Sc₂InYN₄ in R-3m by LAK (remark: doubtful: it includes the strain energy of another functional's geometry) => ΔHf -1.46 eV per atom
NiAgCu₂ in P4/mmm by MACE-MPA-0 (machine-learned potential) => ΔHf 0.14 eV per atom
TiTa₂C₃ in I4/mmm by r2SCAN => ΔHf -0.90 eV per atom
NiCuSn in P3m1 by r2SCAN => ΔHf 0.33 eV per atom
NaNCO in R3m by vdW-DF2 => ΔHf -1.23 eV per atom [measured: formation enthalpy = -405 kJ/mol (298.15 K, critically evaluated thermochemical data)]
SrPb3F8 in Pm-3m by PBEsol => ΔHf -2.76 eV per atom
Rb2PbCl6 in Fm-3m by rSCAN (remark: doubtful: it includes the strain energy of another functional's geometry) => ΔHf -1.56 eV per atom [measured: formation enthalpy = -1293 kJ/mol, or -1.489 eV/atom (single crystal, 298 K)]
WTaC₂ in P3m1 by RPBE (remark: doubtful: it includes the strain energy of another functional's geometry) => ΔHf 0.25 eV per atom
ordered Ti₀.₅Hf₀.₅C in P4/mmm by r2SCAN => ΔHf -1.03 eV per atom
D019 Ti3Sn in P63/mmc by rev-vdW-DF2 (remark: doubtful: it includes the strain energy of another functional's geometry) => ΔHf -0.32 eV per atom
NbWMo₂ in Fm-3m by PBEsol => ΔHf -0.11 eV per atom
BeZnS2 in P63mc by PET-OMat-S (machine-learned potential) => ΔHf -0.89 eV per atom
B2 ScAg in Pm-3m by r2SCAN => ΔHf -0.29 eV per atom [measured: formation enthalpy = -52.5 kJ/mol]
ZrSiC₂ in P3m1 by TPSS => ΔHf -0.10 eV per atom
BeSTe₄ in I-4 by r2SCAN => ΔHf 0.11 eV per atom
PdSiGe in I-4m2 by PET-OMat-S (machine-learned potential) => ΔHf 0.02 eV per atom
Hf2VN3 in P-3m1 by rev-vdW-DF2 (remark: doubtful: it includes the strain energy of another functional's geometry) => ΔHf -1.79 eV per atom
TiRhCoAl in P4mm by PBE => ΔHf -0.73 eV per atom
NbRu₂Al in P4/mmm by PBEsol => ΔHf -0.57 eV per atom
α-GeTe in R3m by r2SCAN => ΔHf -0.03 eV per atom [measured: formation enthalpy = -7.8 kcal/mol (298 K)]
PtRhCu₆ in P-6m2 by PBE => ΔHf -0.03 eV per atom
Al2AsP in R-3m by PBEsol => ΔHf -0.30 eV per atom
GaAl₂PAs₂ in P3m1 by PET-OMat-S (machine-learned potential) => ΔHf -0.47 eV per atom
HgS in P3₁21 by LAK (remark: doubtful: it includes the strain energy of another functional's geometry) => ΔHf 0.18 eV per atom [measured: formation enthalpy = -58.16 kJ/mol (298 K, red form)]